According to DFT (PBEsol), La2FeAlO6 (space group R-3, rhombohedral) (+1.2% uniaxial strain along [1-100]) (remark: doubtful: the cells may be in different spin or electronic states, so their differences needn't come from the stated change) has an average volume per atom of 11 Å^3/atom.
According to DFT (PBEsol), beta-Ge3N4 (space group P63/m) (-0.75% biaxial strain in the (0001) plane) has a strain energy per atom of 1.767 meV/atom and a mean in-plane stress (negative in compression) of -3.090 GPa.
At the MACE-MPA-0 (machine-learned potential) level, Cs2TaNbO6 (space group Fm-3m, cubic) shows an average volume per atom of 14 Å^3/atom.
At the PET-OMat-S (machine-learned potential) level, ZnSnAs2 (zinc tin arsenide) (space group R3m, rhombohedral) shows a ΔE relative to P3m1 of -3.36 meV/atom.
At the revPBE level, LaYAl2O6 (space group R32, rhombohedral) (+2.4% uniaxial strain along [0001], other dimensions held) shows a conduction-band effective mass of 1.32 m₀.
At the DFT-LDA level, Al3P2As (space group P3m1, trigonal) shows an average volume per atom of 21 Å^3/atom.
According to MACE-MPA-0 (machine-learned potential), CuPt-ordered Ga2AsSb (+3% uniaxial strain along [0001], other dimensions held) has a strain energy per atom of 7.186 meV/atom and a uniaxial stress σ (positive in tension) of 2.790 GPa.
At the DFT (PBE) level, cubic SrTiO3 (space group Pm-3m) (at 1.5 GPa) (remark: doubtful) shows a m_h* (harmonic average over directions) of 1.142 m₀.
According to DFT (PBEsol), TiVC2 (space group R-3m, rhombohedral) has a near-Fermi-level density of states (DOS, window half-width ≈ 0.2 eV) of 0.421 states/eV per atom and a Fermi velocity averaged over the Fermi surface of 4.046 10⁵ m/s.
At the PET-OMAD-S (machine-learned potential) level, W2MoO9 (space group Cmmm, orthorhombic) (+2% biaxial strain in the (001) plane) shows a strain energy per atom of 15.92 meV/atom and a mean in-plane stress (negative in compression) of 8.209 GPa.
At the DFT (PBE) level, a sheet of InGe2SbS5 (+3.6% biaxial strain in its plane) (remark: doubtful) shows a CBM depth below vacuum of 5.2 eV.
At the PET-OMat-S (machine-learned potential) level, YGaAlN3 (space group Imm2, orthorhombic) (+2.4% biaxial strain in the (001) plane, other dimensions held) shows a strain energy per atom of 16.88 meV/atom and a mean in-plane stress (negative in compression) of 9.613 GPa.
At the Stillinger-Weber (force field) level, CdHgSe2 (space group R3m, rhombohedral) (-2% biaxial strain in the (0001) plane) shows a strain energy per atom of 7.194 meV/atom and a mean in-plane stress (negative in compression) of -2.108 GPa.
According to rev-vdW-DF2, ScB2N3 (space group Amm2, orthorhombic) has an average volume per atom of 9 Å^3/atom.
At the SCAN level, α-cesium lead triiodide (space group Pm-3m, cubic) shows a m_h* (harmonic average over directions) of 0.142 m₀.
According to PBE+D3(BJ), AgCl (silver chloride) (space group P63mc, hexagonal) has an average volume per atom of 27 Å^3/atom. In the lab, AgCl (Fm-3m) shows a volume of 21.33 Å³/atom (diffraction).
At the hybrid DFT (HSE06) level, Lu2GaScO6 (space group P4/mmm) (at 10 GPa) shows a calculated E_g of 4.2 eV.
At the MACE-MPA-0 (machine-learned potential) level, GaGeSbTe4 (space group I-4m2, tetragonal) shows an average volume per atom of 30 Å^3/atom.
According to PET-OMAD-S (machine-learned potential), HgCd4S4Se (space group I-4m2, tetragonal) has a shear modulus (VRH average) of 15.42 GPa, a VRH Young's modulus of 42.49 GPa, an elastic tensor component C11 of 85.41 GPa, an elastic tensor component C12 of 37.47 GPa, an elastic tensor component C13 of 52.39 GPa and an elastic tensor component C33 of 67.78 GPa.
At the DFT (PBE) level, Pb2TiHfO6 (space group P4/mmm, tetragonal) shows a calculated E_g of 2.3 eV.
At the vdW-DF level, NbPF (space group Cmmm) shows a near-Fermi-level density of states (DOS, window half-width ≈ 0.2 eV) of 0.441 states/eV per atom.
At the DFT (r2SCAN) level, YScInN3 (space group P3m1, trigonal) (-1% uniaxial strain along [0001]) (remark: doubtful) shows a m_h* (harmonic average over directions) of 0.582 m₀.
At the DFT (PBEsol) level, Sc2In2GaN5 (space group R3m, rhombohedral) (+1% biaxial strain in the (0001) plane) shows a unit cell dimension a of 3.221 Å, a c of 38.53 Å, a theoretical density of 6.611 g/cm³, a mean nearest-neighbor separation of 2.243 Å, a minimum first-shell coordination distance d_min of N of 2.187 Å and a longest N–X distance (X = first-shell neighbor) of 2.328 Å.
At the PET-MAD-S 1.6 (machine-learned potential) level, a two-dimensional crystal of GeScSbTe4 shows an E_form of -0.5 eV atom⁻¹.
According to DFT (PBE), L10 NiFe (+0.75% uniaxial strain along [001]) has a total magnetic moment per atom of 1.6 Bohr magnetons per atom. In experiments on unstrained Fe0.5Ni0.5 (alloy, Fm-3m), the saturation moment per atom is 1.65 μB (magnetisation).
At the DFT-LDA level, FeCoPtNi (space group Pmmm, orthorhombic) (+2% uniaxial strain along [010], other dimensions held) (remark: doubtful) shows a Fermi velocity averaged over the Fermi surface of 3.371 10⁵ m/s.
At the DFT (PBE) level, fcc aluminum (started as I4/mmm) shows an elastic tensor component C44 of 36.72 GPa and a ΔE vs. FCC of -5.82 meV/atom. Experiment gives Al (Fm-3m) a C44 of 28.3 GPa (at room temperature, on a single crystal).
According to HSEsol, InGaSe2 (space group P3m1) has a calculated E_g of 1.0 eV.
According to DFT (PBE), Cu4Sn4AsP3 (space group P-43m, cubic) has a theoretical density of 5.812 g/cm³, a mean nearest-neighbor separation of 2.709 Å, a unit cell dimension a of 6.352 Å and an avg. NN distance at the Sn site (10 neighbors) of 3.007 Å.
According to DFT (PBE), a sheet of HfSe2 (+1.6% biaxial strain in its plane) has a strain energy per atom of 5.517 meV/atom and an average in-plane stress (tensile positive) of 1.301 N/m.
According to PBE+D3(BJ), Ga8Se5S3 (space group Cm, monoclinic) (-1.2% biaxial strain in the (100) plane) has a calculated smallest valence-to-conduction band gap at the same k-point of 1.322 eV.
At the MACE-MPA-0 (machine-learned potential) level, SrCu2Sb2 (space group P-4m2, tetragonal) shows an E_form of -0.1 eV atom⁻¹.